Computed values

Li7Sn2 (space group Cmmm, orthorhombic) by DFT-r2SCAN -> formation energy -0.41 eV/atom [expt.: formation enthalpy -360.9 kJ/mol, or -0.4156 eV/atom (powder, calorimetry)]
orthorhombic GaLaO3 (space group Pnma, orthorhombic) by DFT-HSE06 -> formation energy -2.80 eV/atom
perovskite EuO3Rh by DFT-r2SCAN -> formation energy -2.10 eV/atom
GaMg3N3 (space group R3m, rhombohedral) by DFT-HSE06 -> formation energy -0.67 eV/atom
half-Heusler BiLuPd (space group F-43m, cubic) by DFT-r2SCAN -> formation energy -0.96 eV/atom
Be2F5K (space group P-3, trigonal) by DFT-r2SCAN -> formation energy -3.38 eV/atom
Si3H3OBr7·H2O (space group P1, triclinic) by r2SCAN+D4 -> formation energy -0.88 eV/atom
Al5Be4Mo3O16 (space group Pm, monoclinic) by DFT-r2SCAN -> formation energy -2.77 eV/atom
B3MnRe2 (space group Cmcm, orthorhombic) by DFT-PBE -> formation energy -0.27 eV/atom
BaO3Sb (space group C2/m, monoclinic) by DFT-r2SCAN -> formation energy -2.21 eV/atom
Fe4N3 (space group Pm-3m) by DFT-r2SCAN -> formation energy 0.06 eV/atom
Lu4B2O9 (space group P21/c) by PBE0 -> formation energy -3.35 eV/atom